{"formula": "tetragonal ordered GaP₀.₂₅As₀.₇₅", "sg": "I-42m", "xc": "PBE0", "theoretical direct gap Eg,dir [eV]": 1.822, "lab value": "GaP0.25As0.75 (alloy, F-43m): band gap = 1.72 eV (film, photoluminescence)"}
{"formula": "trigonal SnGeSi₄", "sg": "P3m1", "case": "-0.75% [1-100] uniaxial strain", "xc": "hybrid DFT (HSE06)", "remark": "doubtful: the step to a band edge, which was taken from another method's bands, may not hold here", "theoretical bandgap [eV]": 0.6}
{"formula": "tetragonal Co₂ZrSi₂", "sg": "I4/mmm", "case": "+1.5% [001] uniaxial strain", "xc": "DFT (r2SCAN)", "D(E) averaged from about 0.2 eV below to about 0.2 eV above EF [states/eV per atom]": 0.419}
{"formula": "ZrSn3S8", "sg": "R-3m", "case": "-0.8% uniaxial strain along [0001]", "xc": "r2SCAN+D3(BJ)-ATM", "direction-averaged hole mass mh (harmonic mean) [m_0]": 0.897, "E_strain [meV/atom]": 0.390, "axial stress under uniaxial loading (tensile positive) [GPa]": -0.671}
{"formula": "monoclinic HfTi₃Si₂Ge₂", "sg": "Pm", "xc": "DFT (PBE)", "theoretical bandgap [eV]": 0.0}
{"formula": "Hf2SSe3", "sg": "P3m1", "xc": "MACE-MPA-0+D3(BJ) (machine-learned potential)", "energy relative to the P-3m1 ordering with 25% unlike pairs [meV/atom]": -0.134}
{"formula": "monoclinic LiSbS₂", "sg": "C2/c", "case": "+1.6% [010] uniaxial strain", "xc": "DFT (PBEsol)", "remark": "doubtful", "shortest center-to-vertex distance in the Sb coordination polyhedron [Å]": 2.559, "longest Sb–neighbour distance in the first coordination sphere [Å]": 2.853}
{"formula": "3R-gallium selenide", "case": "+2.4% equibiaxial strain in (0001)", "xc": "DFT-LDA", "lowest optical phonon frequency at Γ (imaginary shown as negative) [cm⁻¹]": 57.20}
{"formula": "trigonal WMoS₃Te", "sg": "P3m1", "case": "-3% equibiaxial strain in (0001)", "xc": "PBE+D3(BJ)", "remark": "without LO-TO splitting", "top zone-centre optical mode [cm⁻¹]": 466}
{"formula": "cubic Au₄InSb", "sg": "F-43m", "xc": "DFT (PBEsol)", "cell volume per atom [Å^3/atom]": 20}
{"formula": "InTaCl8", "sg": "P2", "case": "+0.75% biaxial strain in the (010) plane", "xc": "HSE06@PBE", "theoretical bandgap [eV]": 4.1}
{"formula": "monoclinic Sr₂MgB₂Se₆", "sg": "C2/m", "xc": "DFT (PBEsol)", "average distance from the Se site to its first coordination shell [Å]": 1.942}
{"formula": "WZ indium phosphide", "xc": "GW (G0W0@PBE)", "theoretical bandgap [eV]": 1.4, "lab value": "InP (P63mc): band gap = 1.42 eV (nanostructure, 300 K, photoluminescence)"}
{"formula": "C15 CaAl₂", "xc": "SevenNet-l3i5 (machine-learned potential)", "GH [GPa]": 24.60, "Young's modulus (Voigt–Reuss–Hill average) [GPa]": 64.64, "stiffness matrix element C11 [GPa]": 92.46, "stiffness matrix element C12 [GPa]": 40.59, "stiffness matrix element C44 [GPa]": 23.74, "ν (Hill average)": 0.314, "lab value": "Young's modulus = 85.5 GPa (nanoindentation), C11 = 97 GPa"}
{"formula": "tetragonal calcium titanate", "sg": "P4mm", "xc": "DFT (PBE)", "remark": "doubtful: it includes the strain energy of another functional's geometry", "enthalpy of formation [eV atom⁻¹]": -3.1, "lab value": "CaTiO3 (β): formation enthalpy = -1660.6 kJ/mol (298 K)"}
{"formula": "monoclinic VIrS₄", "sg": "P2₁/c", "case": "P = 5 GPa", "xc": "DFT (r2SCAN)", "D(E) averaged from about 0.4 eV below to about 0.4 eV above EF [states/eV per atom]": 0.318, "spin polarization ratio near the Fermi energy [%]": -25.36, "highest spin moment of any atom [μB]": 1.921}
{"formula": "trigonal Ga₄TeSe₂S", "sg": "P3m1", "case": "-3% equibiaxial strain in (0001)", "xc": "PET-MAD-S 1.6+D3(BJ) (machine-learned potential)", "remark": "without LO-TO splitting", "top zone-centre optical mode [cm⁻¹]": 343}
{"formula": "La2RuAlO6", "sg": "P4/mmm", "xc": "DFT (PBEsol)", "cell parameter a [Å]": 3.853, "cell parameter along the c axis [Å]": 7.693, "calculated density [g/cm3]": 7.297, "mean nearest-neighbor separation [Å]": 2.057}
{"formula": "monoclinic ScTaCl₈", "sg": "P2", "xc": "DFT (PBE)", "remark": "doubtful: it includes the strain energy of another functional's geometry", "enthalpy of formation [eV atom⁻¹]": -1.7}
{"formula": "orthorhombic perovskite barium titanate", "case": "biaxially strained by -4.5% in the (010) plane, cell otherwise fixed", "xc": "GW (G0W0@PBE)", "theoretical direct gap Eg,dir [eV]": 4.027, "lab value": "unstrained BaTiO3 (tetragonal, P4mm): smallest direct gap = 3.13 eV (single crystal, 298 K, from k^2 extrapolation, optical absorption edge)"}
{"formula": "monoclinic HgNI", "sg": "P2₁/c", "case": "P = 4 GPa", "xc": "DFT (r2SCAN)", "electron band mass [m_0]": 0.26}
{"formula": "Si3C2Ge", "sg": "Pmm2", "xc": "PET-OMat-S (machine-learned potential)", "enthalpy of formation [eV atom⁻¹]": 0.2}
{"formula": "M'-yttrium tantalate", "case": "+0.8% equibiaxial strain in (001)", "xc": "DFT (PBE)", "remark": "without LO-TO splitting", "top zone-centre optical mode [cm⁻¹]": 782, "lab value": "unstrained YTaO4 (M' (modified monoclinic), P2/c): highest zone-centre phonon = 818 cm⁻¹ (powder, Raman-active modes only, Raman spectroscopy)"}
{"formula": "GeWO5", "sg": "Pm", "case": "on the lattice of SnWO5", "xc": "DFT (PBEsol)", "remark": "doubtful", "D(E) averaged from about 0.2 eV below to about 0.2 eV above EF [states/eV per atom]": 0.050}